Simulation summary

Formula	Symmetry	System	measured	Theory	Remark	Result
BaCd2PAs	No. 99	-	-	DFT-PBEsol	-	average volume per atom 29.0 Å³ per atom
FePt2Ni	No. 123	ε_[001] = -2%, uniaxial	-	DFT-PBEsol	-	net magnetic moment μ 1.16 Bohr magnetons per atom
Al2SeS	No. 187	ε_biax = -2.25% in the (0001) plane, all other strains zero	-	PET-OMAD-S+D3(BJ) (machine-learned potential)	-	minimum optical phonon frequency ω_min at the Γ point (imaginary modes negative) 34.05 1/cm
LaYRh6Al4	No. 191	in the LaYRh6Sn4 lattice	-	DFT (r2SCAN)	doubtful	electronic DOS in a window of about ±0.4 eV centered on the Fermi energy 0.669 states/eV per atom
Ge2SiC	No. 160	pressurized to 12 GPa	-	HSEsol	-	calculated bandgap 0.00 eV
NaLaTa2O7	P4/mmm	-	-	SevenNet-l3i5 (machine-learned potential)	without LO-TO splitting	highest-frequency Γ mode without LO–TO splitting 876 1/cm
SrBaF4	No. 123	-	-	PET-MAD-S 1.6 (machine-learned potential)	-	average volume per atom 18.0 Å³ per atom
Pb4SSeTe2	Pm	-	-	DFT (r2SCAN)	-	average electron effective mass 0.17 mₑ
ZnSn2GeO4	No. 8	-	-	DFT-PBEsol	-	average electron effective mass 0.51 mₑ
ZrGeO4	No. 65	-	-	SevenNet-l3i5 (machine-learned potential)	-	G_Hill 98.55 GPa; Hill Young's modulus EH 254.6 GPa; isotropic Poisson ratio (VRH) 0.292; longitudinal wave speed cL in a polycrystal 7.831 km/s; transverse acoustic velocity vT in polycrystalline form 4.247 km/s; θD from elastic constants 624.3 K
Li16Nb2N8O	No. 148	ε_biax = +1.6% in the (0001) plane	unstrained Li16Nb2N8O (R-3): a = 5.984 Å (single crystal, single-crystal diffraction)	DFT-PBE	-	a 6.070 angstrom; unit-cell edge length c 25.13 angstrom; density ρ 2.640 g/cm³; average nearest-neighbor distance 2.024 angstrom; shortest center-to-vertex distance in the O coordination polyhedron 1.934 angstrom; maximum first-shell O–neighbour separation r_max 2.069 angstrom
ZrO2	No. 29	ε_biax = +1% in the (001) plane	unstrained ZrO2 (monoclinic, P21/c): highest zone-centre phonon 753 cm⁻¹ (powder, Raman spectroscopy)	rigid-ion Morse (force field)	without LO-TO splitting	highest-frequency Γ mode without LO–TO splitting 880 1/cm
ZnI2	No. 137	-	-	r²SCAN+D3(BJ)	doubtful	directionally averaged hole effective mass (harmonic mean) 0.722 mₑ
ScAlSi2O7	No. 5	-	-	DFT (r2SCAN)	-	transverse acoustic velocity vT in polycrystalline form 4.854 km/s; θD from elastic constants 739.3 K
LiSc2Ga2	No. 127	ε_biax = +1.2% in the (100) plane	-	DFT (r2SCAN)	-	electronic DOS in a window of about ±0.2 eV centered on the Fermi energy 0.691 states/eV per atom; E(ε) − E(0) 1.966 meV atom⁻¹; avg. in-plane stress (+ = tension) 1.458 GPa
Ni3AgAl4	No. 65	-	-	DFT-PBEsol	-	electronic DOS in a window of about ±0.2 eV centered on the Fermi energy 0.322 states/eV per atom
NiO	No. 166	shear strain of +1.8% between the [1-100] and [0001] directions	unstrained NiO (rhombohedral, R-3m): ordered moment 2 μB (for Ni, neutron diffraction)	DFT-PBEsol	-	maximum spin magnetic moment on a single atom 1.263 μ_B; E(ε) − E(0) 0.906 meV atom⁻¹; shear stress τ 1.852 GPa
TlGaSeTe	No. 69	-	-	MACE-MPA-0 (machine-learned potential)	-	minimum optical phonon frequency ω_min at the Γ point (imaginary modes negative) -27.17 1/cm
pyrite-type SnO2	No. 205	-	-	DFT-PBE	doubtful	directionally averaged hole effective mass (harmonic mean) 2.701 mₑ
CdZnSnO4	Pmma	-	-	MACE-MPA-0+D3(BJ) (machine-learned potential)	-	average volume per atom 13.1 Å³ per atom
GeSi7	No. 115	ε_biax = -1% in the (001) plane	-	revPBE	without LO-TO splitting	highest-frequency Γ mode without LO–TO splitting 496 1/cm
SrMgSi	No. 129	-	-	DFT-PBEsol	-	minimum optical phonon frequency ω_min at the Γ point (imaginary modes negative) 99.49 1/cm
Hg3SSe2	No. 164	-	-	DFT-PBEsol	-	average volume per atom 22.1 Å³ per atom
SnSSe	No. 187	-	-	PBE+D3(BJ)	-	density ρ 5.561 g/cm³; average nearest-neighbor distance 2.725 angstrom; a 3.721 angstrom; unit-cell edge length c 11.45 angstrom; average of the 6 shortest interatomic distances from the Sn site 2.725 angstrom
Cs2AgAsCl6	No. 123	in the Cs2AgSbCl6 lattice	-	DFT-PBE	-	electronic DOS in a window of about ±0.2 eV centered on the Fermi energy 0.168 states/eV per atom
Mg2MnO4	No. 55	-	-	PBE+U	-	average volume per atom 9.8 Å³ per atom
Zr2N2O	No. 139	-	-	MACE-MPA-0 (machine-learned potential)	-	average volume per atom 18.3 Å³ per atom
zinc-blende AlP	F-43m	+2.4% biaxial strain in the (110) plane	-	GFN1-xTB (tight binding)	-	minimum optical phonon frequency ω_min at the Γ point (imaginary modes negative) 335.3 1/cm
Ga2Al3P2As3	No. 8	-	-	DFT-PBEsol	-	a 13.10 angstrom; b-axis lattice constant 3.949 angstrom; unit-cell edge length c 9.676 angstrom; density ρ 3.866 g/cm³; average nearest-neighbor distance 2.392 angstrom; lattice angle β of the conventional cell 119.5 deg
In4PAs3	I-42m	-	-	MACE-MPA-0 (machine-learned potential)	-	E_form -0.25 eV atom⁻¹
hexagonal BN	-	ε_[1-100] = +0.8%, uniaxial	unstrained BN (P63/mmc): volume 9.04 Å³/atom (diffraction)	rev-vdW-DF2	-	average volume per atom 9.0 Å³ per atom
Co4NiSi10	No. 71	ε_biax = +1.6% in the (001) plane	-	DFT (r2SCAN)	-	average volume per atom 12.8 Å³ per atom